First-principles data

formula; symmetry; system; method; remark; theoretical minimum direct band gap [eV]; expt.
YScSi2O7; C2; -; LDA (VWN); -; 4.845; -
orthorhombic Ba2O4Si; Pnma; under 3 GPa; HSE06@PBE; -; 6.753; -
InB3N3P; Pmm2; -; HSE06@PBE; -; 1.506; -
zinc-blende GaN; F-43m; +2.25% uniaxial strain along [001]; PBE0@PBE; -; 3.281; unstrained GaN (cubic, F-43m): band gap = 3.3 eV
NbO4Sc; P-4m2; -; rev-vdW-DF2; -; 2.010; NbO4Sc (P2/c): optical gap = 4.8 eV (from a fit with excitons, not a Tauc plot, at room temperature, by diffuse reflectance, on a powder)
Na2O3Si; Cmc21; (010) in-plane biaxial strain of +2.4%, no out-of-plane cell relaxation; HSE06@PBE; -; 5.732; -
ordered MoTe1.5S0.5; -; 2D sheet, biaxially strained in plane by +4.8%; optB88-vdW; -; 0.713; -
BiCl6Cs2Li; P4/mmm; -; HSE06@PBE; -; 2.053; -
ordered RuGe0.75Si0.25; R3; -; HSE06@PBE; doubtful: the k-points may have missed a band edge, or a crossing of bands; 0.393; -
ordered Ga0.875Al0.125Sb; Pmm2; ε_biax = -0.8% in the (001) plane; HSE06@PBE; -; 0.877; -
Ba2SrCaTi4O12; I4/mmm; -2% biaxial strain in the (110) plane; r2SCAN+rVV10; -; 2.298; -
Ga2InP3; P63mc; -; WC+SOC; -; 0.691; -
FLi; -; under 2.5 GPa; GW (G0W0 from PBE); -; 14.05; FLi (Fm-3m) at ambient pressure: band gap = 13.6 eV (direct)
O6Pb2TiZr; Pmm2; ε_biax = +1% in the (010) plane; PBEsol; -; 2.285; -
15R-ZnS; R3m; -; HSE06; -; 3.501; ZnS (zincblende, F-43m): band gap = 3.7 eV (300 K)
GeO4Zr; Cmmm; -; PBEsol0; -; 3.746; -
LaS3Y; P3m1; -; GW (G0W0 from PBE); -; 3.076; LaS3Y (P21/m): band gap = 2.0 eV (at an unstated temperature)
Na4O4Sn; P-1; -; PBE; -; 2.230; -
B3GaN2P2; Pmm2; -; HSE06@PBE; -; 1.226; -
BaSrTi2O6; Amm2; -; r2SCAN; -; 2.714; BaSrTi2O6 (alloy, Pm-3m): smallest direct gap = 3.96 eV (film, optical transmittance)
SeTeW; R3m; -; LDA; -; 1.395; -
InSe; -; 2D sheet, -1.6% in-plane uniaxial strain perpendicular to the shortest lattice vector; HSE06@PBE; -; 2.181; -
WO3; Pm-3m; -0.5% biaxial strain in the (001) plane; GW (G0W0 from PBE); -; 2.248; unstrained WO3 (P21/c): smallest direct gap = 3.5 eV (direct optical gap, photoelectrochemical)
HfMg2O6Si; R3; uniaxially strained by -1.2% along [0001]; LAK; -; 5.637; -